Calculated properties

NbWRu6Si4 [I4/mmm], uniaxial [001] strain of -1% by DFT-PBEsol -> lowest optical phonon at the zone centre (negative if imaginary) 68.53 cm⁻¹
CaRh2GeP [I4mm] by hybrid DFT (HSE06) -> energy of formation -1.07 eV/atom
Pd7Ga [Fm-3m], lattice parameters set to Pd7Sn values by PBEsol+DMFT -> theoretical band gap 0.00 eV
CdSnPAs [I212121] by DFT (r2SCAN) -> longest distance from P to its first shell of neighbours 2.581 Å
niobium indium carbide (Nb2InC) [R3m] by AM05 -> density of states within about 0.2 eV of the Fermi level 0.409 states/eV per atom, mean Fermi velocity 4.561 10⁵ m/s
Ag3TiF7 [R3m] by optB88-vdW (remark: doubtful) -> hole mass (harmonic mean over directions) 3.366 m_e
Ga2Al3As4P [R3m] by PET-OMat-S (machine-learned potential) -> energy of formation -0.44 eV/atom
YCs2BiSeS3 [Pm] by PET-OMAD-S (machine-learned potential) -> energy of formation -1.34 eV/atom
Nb3Sb [Pm-3n], -1.2% biaxial strain in the (110) plane by r²SCAN+SOC -> density of states within about 0.2 eV of the Fermi level 0.524 states/eV per atom, energy relative to the unstrained cell 5.130 meV/atom, mean in-plane stress, positive in tension -3.777 GPa
δ-Pd2Al3 [P-3m1], +2% biaxial strain in the (11-20) plane by hybrid DFT (HSE06) (remark: without LO-TO splitting) -> top optical phonon 320 cm-1
Zn2STe [R3m] by PET-OMAD-S (machine-learned potential) -> lowest optical phonon at the zone centre (negative if imaginary) 37.40 cm⁻¹
Sn3PbTe4 [Pm-3m] by r²SCAN+rVV10 -> energy of formation -0.33 eV/atom
NbCrN [P4/nmm] by SevenNet-0 (machine-learned potential) -> volume 11.4 Å³/atom; vs measured: volume = 11.36 Å³/atom (diffraction)
Si2GeSn [Fmm2], uniaxial [001] strain of +1% by GFN1-xTB (tight binding) -> volume 26.0 Å³/atom
Ag2CdGeSeTe3 [Cm], uniaxial [100] strain of +2% by DFT (r2SCAN) -> volume 30.9 Å³/atom
B4As3P [P-43m] by MGGAC -> hole mass (harmonic mean over directions) 0.257 m_e